crystal & symmetry & experiment & functional & theoretical band gap [eV] \\
\hline
cubic dimagnesium germanide & - & band gap 0.54 eV (antifluorite, 298 K, indirect) & evGW0 & 0.8 \\
Li2SrSiS4 & I-42m & band gap 3.94 eV (powder, 295 K, diffuse reflectance) & r²SCAN+rVV10 & 3.1 \\
Sc-Zn-Al compound Sc$_{4}$ZnAl$_{3}$ & Im-3m & - & r²SCAN & 0.0 \\
MgHg2Te3 & Imm2 & - & HSE & 1.0 \\
HgIn$_{4}$As$_{4}$Se & R3m & - & HSE06+D3 & 0.4 \\
InGa2AlO6 & Cm & - & HSE & 4.0 \\
lithium titanium niobium oxide (Li$_{2}$Ti$_{7}$Nb$_{6}$O$_{30}$) & P3 & - & HSE & 3.9 \\
RbSbTeO6 & Imma & - & HSE & 2.8 \\
Sr$_{2}$SiSe$_{2}$S$_{2}$ & Ama2 & - & r²SCAN+rVV10 & 3.4 \\
zinc beryllium oxide (ZnBeO$_{2}$) & I-42d & - & HSE & 4.6 \\
barium scandium oxide (Ba$_{2}$Sc$_{2}$O$_{5}$) & Pbam & - & DD-RSH-CAM with spin-orbit coupling & 5.4 \\
ordered Cd$_{0.25}$Zn$_{0.75}$S & Pmn2$_{1}$ & Cd0.25Zn0.75S (alloy, P63mc): band gap 3.2 eV (film, optical absorption) & HSE & 3.0 \\
ZnIn2SnO6 & R3 & - & DD-r²SCANH with spin-orbit coupling & 3.9 \\
Fe-Mo-Al compound Fe$_{2}$MoAl & Fm-3m & - & r²SCAN & 0.0 \\
ordered Sr$_{0.25}$Ca$_{0.75}$O & Pm-3m & - & HSE & 5.0 \\
K2LiGaAs2 & Cmce & - & HSE06 with spin-orbit coupling & 1.5 \\
Sc$_{5}$SeS$_{5}$ & C2/m & - & r²SCAN & 0.0 \\
magnesium niobium oxide (Mg$_{3}$Nb$_{2}$O$_{8}$) & Cmce & - & HSE & 6.1 \\
calcium zinc oxide (CaZn$_{2}$O$_{3}$) & Immm & - & HSE & 3.0 \\
sodium orthogermanate (Na$_{4}$GeO$_{4}$) & P-1 & - & HSE & 4.7 \\
ordered Mg$_{0.8}$Zn$_{0.2}$Se & Cmc2$_{1}$ & - & HSE & 3.4 \\
lithium cadmium indium telluride (LiCd$_{2}$InTe$_{4}$) & I-42m & - & HSE & 2.0 \\
barium digermanate (BaGe$_{2}$O$_{5}$) & C2/c & - & DD-r²SCANH with spin-orbit coupling & 6.9 \\
rock-salt ScSe & Fm-3m & - & r²SCAN & 0.0 \\
α-bismuth orthotantalate & - & BiTaO4 (phase not stated): band gap 2.7 eV & HSE & 4.5 \\
wurtzite CdO & P63mc & CdO (Fm-3m): optical gap 2.3 eV & DD-r²SCANH with spin-orbit coupling & 1.0 \\
Pt-Zn-Ga compound PtZn$_{2}$Ga & F-43m & - & r²SCAN & 0.0 \\
bismuth tellurium chloride (BiTeCl) & P6$_{3}$mc & band gap 0.77 eV (an absorption edge that doping may raise slightly, at 5 K, by infrared transmission, on thin flakes) & HSE06+D3 & 1.7 \\
Cu2C6N5H4Br & Cc & - & HSE & 2.4 \\
NaGd2Te3 & Immm & - & HSE & 0.0 \\
copper gallium aluminum selenide (Cu$_{2}$GaAlSe$_{4}$) & I-4 & CuAl0.5Ga0.5Se2 (alloy): band gap 2.21 eV (single crystal, 10 K, from A exciton series, wavelength-modulated reflectivity) & r²SCAN & 1.0 \\
Hg3P8 & P-3m1 & - & HSE & 1.3 \\